Calculated properties

HSE12 run on VMo3 (P4/mmm) finished: Debye temperature derived from elastic moduli = 485.8 K
HISS run on tetragonal SnSi3O8 (P-4, No. 81) finished: computed Eg = 6.91 eV
HSE06 run on monoclinic TiSi2 (titanium disilicide) (P21/m, No. 11) finished: computed Eg = 0.00 eV; vs measured: TiSi2 (Fddd): band gap 0 eV (a metal, no gap)
r²SCAN run on tetragonal Al2PtMo (P4/mmm, No. 123) finished: a-axis length = 4.167 angstrom, c-axis lattice parameter = 3.360 angstrom, density ρ = 9.820 g/cm³, mean nearest-neighbour distance = 2.676 angstrom, minimum distance from Pt to its nearest neighbors = 2.676 angstrom, longest Pt–neighbour distance in the first coordination sphere = 3.360 angstrom